DFT results

With DFT (r2SCAN), we obtain for Ag3Pd3InSb (space group Imm2) (-1.2% biaxial strain in the (010) plane) an atomic volume of 17.3 A^3/atom.
Calculations on tetragonal yttrium disilicide with r2SCAN+SOC yield an atomic volume of 19.2 A^3/atom. Measurements on YSi2 (P6/mmm) find a volume of 17.71 Å³/atom (diffraction).
With r2SCAN+rVV10, we obtain for Ge2H12B2N2 (space group P2_1/c, monoclinic) (under 2 GPa pressure) an atomic volume of 8.3 A^3/atom.
Calculations on anosovite-type tantalum(V) nitride (-1.5% strain applied along the [001] axis) with DFT (PBEsol) yield an atomic volume of 12.6 A^3/atom. In the lab, unstrained Ta3N5 (Cmcm) shows a volume of 12.73 Å³/atom (diffraction).